r2SCAN+U+rVV10 run on α-copper(II) orthovanadate (No. 2) finished: incompressibility = 89 GPa [experiment: bulk modulus 52 GPa (high-pressure synchrotron X-ray diffraction)]
r2SCAN run on CsCl-type ZnMn finished: incompressibility = 94 GPa
r2SCAN run on CoMn8 (No. 139) finished: incompressibility = 92 GPa
r2SCAN run on BeMgSe2 (No. 33) finished: incompressibility = 62 GPa
r2SCAN run on BaLiN (No. 131) finished: incompressibility = 48 GPa
r2SCAN+rVV10 run on SnZnAsP (No. 9) finished: incompressibility = 70 GPa
r2SCAN+U run on VFeSbO6 (No. 102) finished: incompressibility = 226 GPa
r2SCAN+rVV10 run on ZnAg2SiTe4 (No. 82) finished: incompressibility = 50 GPa